Calculated properties

| Crystal | Space group | System | Functional | Computed Eg^dir [eV] | measured |
|---|---|---|---|---|---|
| Tl₂ZnGeS₄ | #121 | - | PBEsol | 0.516 | - |
| Mg₃GeN₃ | #148 | - | LDA | 2.331 | - |
| Mg₃BN₃ | #123 | ε_biax = +2% in the (001) plane | TPSSh | 0.936 | - |
| gallium aluminum nitride (GaAlN₂) | #8 | +2.25% [100] uniaxial strain | DD-r2SCANH | 4.867 | - |
| c-BN | - | ε_biax = +1.6% in the (110) plane | GFN1-xTB (tight binding) | 9.276 | BN (hexagonal (h-BN), P63/mmc): smallest direct gap 6.45 eV (film, doped, 300 K, photocurrent excitation spectroscopy) |
| Cs2AgAlCl6 | Fm-3m | on the lattice of Cs2KAlCl6 | M08-SO | 6.509 | - |
| strontium iodide (SrI₂) | #166 | - | LDA | 3.728 | - |
| BaPbLu4O8 | Amm2 | -1.5% biaxial strain in the (001) plane | DD-PBE0+SOC | 4.489 | - |